DFT-PBE run on BiVO4 in Pmn21 finished: ΔEf = -1.9 eV atom⁻¹
vdW-DF-cx run on Bi3Te2S in P-3m1 finished: net magnetic moment μ = 0.0 μ_B/atom
r²SCAN+rVV10 run on Ag2Rb2SiTe4 in P2/c finished: net magnetic moment μ = 0.0 μ_B/atom
r²SCAN, on the structure from HSEsol run on ZnBe2Pt2S5 in I-4m2 finished: electronic contribution to the dielectric constant (r2SCAN) = 7.56
r²SCAN+U+rVV10 run on CaMn2O4 in I41/a finished: ΔEf = -2.4 eV atom⁻¹
DFT-HSE06 run on CsZn4P3 in P4/mmm finished: calculated band gap = 0.9 eV
HSEsol run on AlSb (aluminum antimonide) in F-43m finished: calculated direct band gap = 2.36 eV, theoretical density = 4.29 g/cc, energy relative to competing phases = -262 meV per atom; vs expt.: smallest direct gap 2.22 eV (300 K), density 4218 kg/m³ (298 K)
r²SCAN+rVV10 run on GdNiSi2 (gadolinium nickel silicide) in Cmcm finished: atomic volume = 16 Å3/atom
DFT-HSE06 run on CaSc2F8 (calcium scandium fluoride) in C222 finished: ΔEf = -4.1 eV atom⁻¹
r²SCAN+U run on RbMnCl4 in P21/c finished: net magnetic moment μ = 0.7 μ_B/atom
DFT-r2SCAN run on intermetallic Ho5In3 in Pbam, NM calculation finished: atomic volume = 28 Å3/atom
r²SCAN+rVV10 run on Rb2Be4SiAs2 in P2/m finished: theoretical density = 2.84 g/cc, energy relative to competing phases = 169 meV per atom, atomization energy per atom = 3.33 eV atom⁻¹
DFT-PBE run on Na3As-type AsRb3, NM calculation finished: theoretical density = 3.06 g/cc, atomization energy per atom = 1.59 eV atom⁻¹, N(EF) = 0.06 per eV per atom
r²SCAN+U+rVV10 run on K3NaFeCl6 (potassium sodium iron chloride) in C2/m finished: net magnetic moment μ = 0.0 μ_B/atom
r²SCAN+U+rVV10 run on Cl5Mn4N in I-4 finished: theoretical density = 2.84 g/cc, energy relative to competing phases = 151 meV per atom
DFT-r2SCAN run on CsAgCl2 (cesium silver chloride) in P2/m finished: atomic volume = 34 Å3/atom; vs expt.: CsAgCl2 (Cmcm): volume 29.84 Å³/atom (diffraction)
the learned potential PET-OMATPES, at its own relaxed structure and not DFT's run on NiPtRh2O6 in R3 finished: MLIP-relaxed volume = 10.53 Å3/atom, formation energy from a machine learning potential at its own optimized geometries = -0.834 eV atom⁻¹, energy relative to competing phases from a machine-learning potential at its own optimized geometries = 86 meV per atom
DFT-r2SCAN run on PSi2U7 in I4mm (remark: the magnetic order is undecided) finished: net magnetic moment μ = 0.0 μ_B/atom
DFT-r2SCAN run on LiNiZn2 in Fm-3m finished: ΔEf = -0.2 eV atom⁻¹
DFT-r2SCAN run on Ca6Bi2As in P-62m finished: calculated band gap = 0.0 eV
DFT-r2SCAN run on SrZn2P2 in P-3m1 finished: low-frequency dielectric constant = 17
DFT-PBE run on AsB2V2 in R-3m finished: ΔEf = -0.6 eV atom⁻¹
r²SCAN+U+rVV10 run on CsCrCl3 (cesium chromium chloride) in Cmcm finished: largest atom-resolved magnetic moment = 3.43 μ_B, magnetisation μ0M = 0.00 T, energy gain of the FM state over the most stable alternative spin configuration = -57 meV per magnetic atom; vs expt.: CsCrCl3 (phase not stated): ordered moment 3.2 μB (for Cr, neutron diffraction)
DFT-r2SCAN run on Rb3Mn4Fe2Sb6 (rubidium manganese iron antimonide) in C2/m finished: net magnetic moment μ = 0.0 μ_B/atom